{"formula": "Cs2Pb2F3I3", "sg": "Pmm2", "xc": "GGA-PBE", "density [g/cm^3]": 4.394, "average nearest-neighbor distance [Å]": 2.837, "cell length a [Å]": 4.990, "unit-cell parameter b [Å]": 8.305, "unit cell dimension c [Å]": 10.19, "avg. NN distance at the F site (2 neighbors) [Å]": 2.508}
{"formula": "W3VS7Se", "sg": "P3m1", "xc": "LDA", "net magnetic moment μ [μ_B/atom]": 0.00}
{"formula": "HfZrNb2O8", "sg": "P2", "xc": "GGA-PBEsol", "electronic density of states near the Fermi level (within about 0.4 eV) [states/eV per atom]": 0.448}
{"formula": "Ni2MgGe", "sg": "Fm-3m", "xc": "GGA-PBEsol", "density [g/cm^3]": 7.175, "average nearest-neighbor distance [Å]": 2.526, "cell length a [Å]": 5.832, "avg. NN distance at the Ge site (8 neighbors) [Å]": 2.526}
{"formula": "ordered ZrS1.5Se0.5", "sg": "P3m1", "xc": "r2SCAN+rVV10", "formation energy from the elements [eV atom⁻¹]": -1.80}
{"formula": "MoReS4", "sg": "P-3m1", "xc": "rev-vdW-DF2", "electronic density of states near the Fermi level (within about 0.4 eV) [states/eV per atom]": 0.452}
{"formula": "CaBe2Ge2", "sg": "P4/nmm", "xc": "WC", "atomic volume [Å³ per atom]": 15.7, "expt.": "volume = 16.03 Å³/atom (diffraction)"}
{"formula": "ordered CsCuCl1.5Br1.5", "sg": "Cm", "case": "under uniaxial strain of +1.6% in the [010] direction", "xc": "GGA-PBEsol", "atomic volume [Å³ per atom]": 28.3}
{"formula": "B2 ScAl", "xc": "GGA-PBE", "density [g/cm^3]": 3.089, "average nearest-neighbor distance [Å]": 2.929, "cell length a [Å]": 3.382, "avg. NN distance at the Al site (8 neighbors) [Å]": 2.929, "expt.": "a = 3.45 Å (CsCl type, 298 K)"}
{"formula": "CeRu2Si2", "sg": "I4/mmm", "case": "-0.5% (001) biaxial strain", "xc": "r²SCAN", "atomic volume [Å³ per atom]": 16.8, "expt.": "unstrained CeRu2Si2 (I4/mmm): volume = 17.15 Å³/atom (diffraction)"}
{"formula": "SnSb", "sg": "P4/mmm", "xc": "GGA-PBE", "cell length a [Å]": 4.385, "unit cell dimension c [Å]": 9.272, "density [g/cm^3]": 6.719, "average nearest-neighbor distance [Å]": 3.089, "expt.": "SnSb (phase not stated): density = 6.94 g/cm³"}
{"formula": "ordered Ba0.5Sr0.5TiO3", "sg": "Amm2", "case": "+2.4% (001) biaxial strain", "xc": "SevenNet-l3i5+D3(BJ) (machine-learned potential)", "minimum optical phonon frequency ω_min at the Γ point (imaginary modes negative) [cm⁻¹]": -200.3}
{"formula": "PdNi3Ge4", "sg": "Pm", "xc": "LDA", "N(E_F) [states/eV per atom]": 0.276}
{"formula": "ordered HgS0.8Se0.2", "sg": "R3m", "xc": "MACE-MPA-0 (machine-learned potential)", "minimum optical phonon frequency ω_min at the Γ point (imaginary modes negative) [cm⁻¹]": 17.63}
{"formula": "CaHfMoO6", "sg": "F-43m", "xc": "PBE0@PBE", "calculated lowest direct bandgap [eV]": 3.783}
{"formula": "Cd3SSeTe", "sg": "P3m1", "xc": "PET-OMat-S+D3(BJ) (machine-learned potential)", "polycrystalline shear modulus in the Voigt-Reuss-Hill approximation [GPa]": 13.57, "Hill-averaged Young's modulus [GPa]": 37.19, "elastic stiffness constant C11 [GPa]": 65.53, "elastic stiffness constant C12 [GPa]": 39.51, "elastic stiffness constant C13 [GPa]": 35.72, "elastic stiffness constant C33 [GPa]": 76.15}
{"formula": "BaAg2O2", "sg": "I41/amd", "case": "+1% (110) biaxial strain", "xc": "GGA-PBEsol", "out-of-plane strain normal to (110) [%]": -1.389}
{"formula": "Cd2AsCl", "sg": "P3m1", "xc": "GGA-PBE", "cell length a [Å]": 4.504, "unit cell dimension c [Å]": 7.071, "density [g/cm^3]": 4.481, "average nearest-neighbor distance [Å]": 2.647, "d_min(Cd–first shell) [Å]": 2.568, "distance from Cd to its farthest first-shell neighbor [Å]": 2.842}
{"formula": "HgZnSe2", "sg": "P3m1", "case": "+0.5% biaxial strain in the (0001) plane", "xc": "r²SCAN", "out-of-plane strain normal to (0001) [%]": -0.373}
{"formula": "GaP", "sg": "F-43m", "case": "on the lattice of GaAs", "xc": "HSE06@PBE", "calculated E_g [eV]": 1.64, "expt.": "unstrained GaP (cubic, F-43m): band gap = 2.26 eV (300 K)"}
{"formula": "ordered PbTi0.5Hf0.5O3", "sg": "P4/mmm", "xc": "GGA-PBEsol", "orientationally averaged effective hole mass (harmonic average) [m_e]": 0.426}
{"formula": "ordered InTe0.5Se0.5", "sg": "R3m", "xc": "PBE+D3", "atomic volume [Å³ per atom]": 33.3}
{"formula": "Cr3MoN2", "sg": "Imm2", "xc": "MACE-MPA-0 (machine-learned potential)", "remark": "without LO-TO splitting", "highest Γ-point phonon frequency [cm⁻¹]": 503}
{"formula": "WCrS6", "sg": "P4/mmm", "xc": "GGA-PBE", "electronic density of states near the Fermi level (within about 0.2 eV) [states/eV per atom]": 0.935, "degree of spin polarisation around E_F [%]": 38.66, "maximum spin magnetic moment on a single atom [Bohr magnetons]": 1.794}
{"formula": "ordered Si0.5Ge2.5P4", "sg": "Pm", "case": "pressurized to 1.5 GPa", "xc": "PET-OMat-S (machine-learned potential)", "atomic volume [Å³ per atom]": 22.5}
{"formula": "HgSbO2", "sg": "R-3m", "xc": "rVV10", "electronic density of states near the Fermi level (within about 0.2 eV) [states/eV per atom]": 0.552, "average v_F [10⁵ m/s]": 2.516}
{"formula": "HfSnS4", "case": "atomically thin sheet", "xc": "GGA-PBEsol", "cell length a [Å]": 3.609, "unit-cell parameter b [Å]": 6.336, "average nearest-neighbor distance [Å]": 2.537, "separation of the outermost nuclei along the surface normal [Å]": 2.922}
{"formula": "TiNb2MoN4", "sg": "P2/m", "xc": "PET-OMat-S (machine-learned potential)", "atomic volume [Å³ per atom]": 10.6}
{"formula": "half-Heusler ScNiBi", "xc": "HSE", "calculated E_g [eV]": 0.29}
{"formula": "ordered W0.75Mo0.25O3", "sg": "Amm2", "case": "under uniaxial strain of +2.4% in the [010] direction", "xc": "r²SCAN", "calculated lowest direct bandgap [eV]": 0.642}
{"formula": "LISe (LiInSe2)", "sg": "P3m1", "xc": "MACE-MPA-0 (machine-learned potential)", "remark": "without LO-TO splitting", "highest Γ-point phonon frequency [cm⁻¹]": 379}
{"formula": "Ba3Sn2As4", "sg": "P21/c", "case": "under uniaxial strain of +3.6% in the [001] direction", "xc": "LDA", "strain energy [meV atom⁻¹]": 6.257, "σ_uniaxial (tensile > 0) [GPa]": 1.817}